{"compound": "AlBN2", "space_group": "Pm", "method": "r2SCAN", "atomic volume [A^3/atom]": 9.7}
{"compound": "BLaRh", "space_group": "C2/m, #12", "method": "r2SCAN", "volumetric mass density [g/cm3]": 7.45, "atomization energy per atom [eV per atom]": 5.56, "D(EF) [per eV per atom]": 0.506}
{"compound": "MoO7WZr", "space_group": "P-1, #2", "method": "r2SCAN+rVV10", "atomic volume [A^3/atom]": 11.9}
{"compound": "In2S5Te", "space_group": "P2_1/c, #14", "method": "r2SCAN+rVV10", "atomic volume [A^3/atom]": 24.3}
{"compound": "FO4PSn2", "space_group": "P2_1/c, #14", "system": "no spin", "method": "r2SCAN+rVV10", "formation energy [eV per atom]": -2.07}
{"compound": "CuPdRb4S4", "space_group": "C2/m, #12", "method": "r2SCAN+rVV10", "remark": "the magnetic order is undecided", "magnetic moment per atom [μB/atom]": 0.10}
{"compound": "InGeSi", "space_group": "P2/m", "method": "r2SCAN", "magnetic moment per atom [μB/atom]": 0.00}
{"compound": "TlBiTeSe", "space_group": "R-3m", "method": "r2SCAN+rVV10", "atomic volume [A^3/atom]": 32.0}
{"compound": "zincblende BP(110) slab", "space_group": "F-43m, #216", "method": "r2SCAN", "ionization potential (IP) [eV]": 5.68}
{"compound": "AgAs3", "space_group": "I-42d, #122", "method": "r2SCAN+rVV10", "compression modulus [GPa]": 64}
{"compound": "spinel MnCr2S4", "space_group": "Fd-3m", "method": "r2SCAN", "formation energy [eV per atom]": -1.11}
{"compound": "Ta", "space_group": "P6/mmm, #191", "method": "r2SCAN", "volumetric mass density [g/cm3]": 16.11, "atomization energy per atom [eV per atom]": 7.84, "D(EF) [per eV per atom]": 0.841, "expt.": "Ta (Im-3m): density = 16.6 g/cm³ (bulk), cohesive energy = 781 kJ/mol (0 K)"}
{"compound": "LiZn2ScS4", "space_group": "R3m", "method": "r2SCAN", "volumetric mass density [g/cm3]": 3.26, "formation energy with respect to competing phases [meV per atom]": 64, "atomization energy per atom [eV per atom]": 3.98}
{"compound": "CsCuGe4K2", "space_group": "Pnma, #62", "method": "r2SCAN", "magnetic moment per atom [μB/atom]": 0.00}
{"compound": "B41Ba6O13", "space_group": "C2, #5", "method": "r2SCAN", "computed bandgap energy [eV]": 0.00}
{"compound": "Fe2GeLaRh2Si3Y", "space_group": "P4mm, #99", "method": "r2SCAN", "formation energy [eV per atom]": -0.82}
{"compound": "CrZn3P4", "space_group": "P-1", "method": "r2SCAN+rVV10", "volumetric mass density [g/cm3]": 4.62, "atomization energy per atom [eV per atom]": 3.08, "D(EF) [per eV per atom]": 0.207}
{"compound": "BiO6Ru2", "space_group": "P-31m, #162", "method": "r2SCAN", "spin-spiral energy gain over the lowest collinear state [meV per magnetic atom]": 0.0, "relative reduction in the energy cost of a spin twist due to competing magnetic couplings [%]": 0.00, "angular deviation δθ from collinearity for the nearest twisted spin pair in the magnetic spiral [deg]": 0.00, "twist rate of the spin spiral [° per nm]": 0}
{"compound": "Ca2S4Sn", "space_group": "Fd-3m, #227", "method": "TASK", "excess of the minimum direct energy gap over Eg (DFT, TASK functional) [eV]": 0.00}
{"compound": "AsSe2", "space_group": "P21", "method": "G0W0 with spin-orbit coupling", "computed bandgap energy [eV]": 1.54}
{"compound": "H2Na2Rh", "space_group": "I4/mmm, #139", "system": "double counting: fixed, bands: r2scan, kelvin: 600", "method": "r2SCAN+DMFT at 600 K with a fixed double counting", "magnetic-ion contribution to the states at the poorer edge of the DMFT gap (0 if there is no gap or a wide band sets it) [%]": 0.00}
{"compound": "BNb4", "space_group": "R-3m, #166", "method": "r2SCAN", "formation energy [eV per atom]": -0.09}
{"compound": "Bi2TeTl2", "space_group": "R-3m, #166", "method": "r2SCAN", "shear elastic modulus [GPa]": 12, "Young's modulus E [GPa]": 30}
{"compound": "CrGeTi(10-11) slab", "space_group": "P-62m, #189", "method": "r2SCAN", "surface formation energy [J/m²]": 1.99}
{"compound": "BaMg2Sb2", "space_group": "P-3m1, #164", "method": "r2SCAN", "magnetic moment per atom [μB/atom]": 0.00}
{"compound": "InTi2S4", "space_group": "Fd-3m", "method": "r2SCAN", "compression modulus [GPa]": 85}
{"compound": "Mn2S5SiZn", "space_group": "P2_1, #4", "method": "r2SCAN+rVV10", "volumetric mass density [g/cm3]": 3.16, "formation energy with respect to competing phases [meV per atom]": 48, "atomization energy per atom [eV per atom]": 4.13}
{"compound": "NbO4Sc", "space_group": "I4_1md, #109", "method": "G0W0 with the Bethe-Salpeter equation (from r2SCAN)", "remark": "estimated for the indirect exciton, with the direct one at 3.90 eV", "computed Eg^opt (G0W0+BSE) [eV]": 3.72, "expt.": "NbO4Sc (monoclinic wolframite-type, P2/c): band gap = 4.8 eV (powder, UV-vis diffuse reflectance)"}
{"compound": "AlO4Os", "space_group": "P-1, #2", "method": "r2SCAN", "atomic volume [A^3/atom]": 9.6}
{"compound": "K3Mn5Al2TiO16", "space_group": "P1", "method": "r2SCAN+rVV10", "formation energy [eV per atom]": -2.48}
{"compound": "GaV2O4", "space_group": "Cm", "method": "a test of r2SCAN+U's magnetic order (no splitting calculated)", "remark": "not an altermagnet", "mean AM spin splitting at the HSE06 level [eV]": 0.000}
{"compound": "H13Sr2Ta4", "space_group": "F-43m, #216", "method": "r2SCAN, harmonic", "r2SCAN wavenumber of the lowest Γ-point optical phonon (negative when imaginary) [1/cm]": -72, "frequency of the top phonon branch at Γ at the r2SCAN level, ignoring LO-TO splitting [1/cm]": 1773, "softest cell-doubling zone-boundary phonon in r2SCAN (imaginary frequencies given as negative) [1/cm]": -310, "softest unstable phonon frequency calculated with the r2SCAN functional (negative, or 0 if there is none) [1/cm]": -310, "highest r2SCAN phonon frequency [1/cm]": 1773}